First-principles data

| formula | symmetry | case | functional | remark | result |
|---|---|---|---|---|---|
| Na3La2(BO3)3 | #38 | (122) face | r2SCAN | - | surface energy per unit area 0.8 J/m2 |
| MgZrO3 (magnesium zirconate) | #161 | - | a search for surface states (r²SCAN) | may differ on a face or cut of like energy | computed extent of unoccupied surface states into the band gap 0.21 eV; computed extent of occupied surface states into the band gap 0.58 eV; computed total in-gap energy width of surface states 0.79 eV |
| Zr6N5 | #12 | isolated Li solute atom | r2SCAN | - | solution enthalpy ΔH_sol of lithium 1.11 eV; solution energy of Li at the solubility limit 1.11 eV; relaxation volume of the Li solute -2.4 Å3 |
| CaAs2O6 | P-31m | - | a hybrid's calculation of manganese's light (HSE06 ΔSCF on r²SCAN+U's structure, scaled to measurement) | - | Mn²⁺ photoluminescence (PL) energy 2.461 eV |